DFT results

cubic Pb3MgCa4 (Im-3m, no. 229)
functional: r²SCAN
formation energy: -0.53 eV/atom

Ga3SiCN3 (P3m1), temperature: 300
functional: r²SCAN
lattice thermal conductivity in its best direction at 300 K by the Boltzmann equation in r2SCAN: 179.52 W/(m K)
mean lattice thermal conductivity with one isotope of each element at 300 K by the Boltzmann equation in r2SCAN: 181.02 W/(m K)
share of the heat-carrying phonons' scattering that is by four-phonon collisions at 300 K by the Boltzmann equation in r2SCAN: 3.0 %
free path beyond which half of the heat is carried at 300 K by the Boltzmann equation in r2SCAN: 487.2 nm
lattice thermal conductivity along a at 300 K by the Boltzmann equation in r2SCAN: 179.52 W/(m K)
lattice thermal conductivity along b at 300 K by the Boltzmann equation in r2SCAN: 179.52 W/(m K)

GdIn3 (Pm-3m)
functional: r²SCAN
magnetic moment: 0.00 μB/atom

monoclinic V2TiLi2O6 (C2/m, no. 12)
functional: r2SCAN+U
free path beyond which half of the heat is carried at 300 K by the Boltzmann equation in r2SCAN+U: 19.6 nm
share of the heat-carrying phonons' scattering that is by four-phonon collisions at 300 K by the Boltzmann equation in r2SCAN+U: 7.0 %

hexagonal RhRe3 (P63/mmc, no. 194)
functional: r²SCAN
formation energy: -0.17 eV/atom

Ba3Y4O9 (R3)
functional: HSE
static dielectric constant: 23.4

AgIn3Sb2Te2 (P-4m2)
functional: HSE
theoretical least direct gap: 0.45 eV
theoretical band gap with spin-orbit coupling: 0.22 eV

monoclinic NiNb2Si2 (C2/m, no. 12)
functional: r²SCAN
theoretical band gap: 0.00 eV

monoclinic In2AgAsTe2 (Cc, no. 9)
functional: HSE06+D3
theoretical band gap: 0.76 eV

MgZnSnO4 (Imma)
functional: r2SCANh
magnetic moment: 0.00 μB/atom

hexagonal Li3As (P63/mmc, no. 194), temperature: 300
functional: HSE
lattice thermal conductivity in its best direction at 300 K by the Boltzmann equation in HSE06: 3.42 W/(m K)
mean lattice thermal conductivity with one isotope of each element at 300 K by the Boltzmann equation in HSE06: 3.40 W/(m K)
share of the heat-carrying phonons' scattering that is by four-phonon collisions at 300 K by the Boltzmann equation in HSE06: 11.3 %
free path beyond which half of the heat is carried at 300 K by the Boltzmann equation in HSE06: 15.7 nm
lattice thermal conductivity along a at 300 K by the Boltzmann equation in HSE06: 3.42 W/(m K)
lattice thermal conductivity along b at 300 K by the Boltzmann equation in HSE06: 3.42 W/(m K)

rutile FeF2
functional: r²SCAN
largest atomic moment: 3.39 μB
magnetisation: 0.00 T
lead of parallel spins over the best other order: -34 meV per magnetic atom
measured: ordered moment 4.05 μB (for Fe, at a low temperature); FeF2 (amorphous): saturation moment per atom 1.3 μB (film, approximate; saturated at high field, below 21 K, magnetization)

triclinic Zr3Y4O12 (P1, no. 1), temperature: 300
functional: r²SCAN
lattice thermal conductivity along c at 300 K by the Boltzmann equation in r2SCAN: 2.96 W/(m K)

tetragonal BiCa2H (P4/nmm, no. 129)
functional: G0W0@r2SCAN, with spin-orbit coupling where it matters, averaged at 300 K, over all directions
mean hole mass by G0W0: 0.409 mₑ

tetragonal TiLiO2 (I41/amd, no. 141)
functional: r2SCAN+rVV10
plasma frequency along a: 3.26 eV
plasma frequency along b: 3.26 eV
plasma frequency along c: 1.80 eV
highest plasma frequency of any direction: 3.26 eV

tetragonal InAu4Sc (I-4, no. 82)
functional: r²SCAN
magnetic moment: 0.00 μB/atom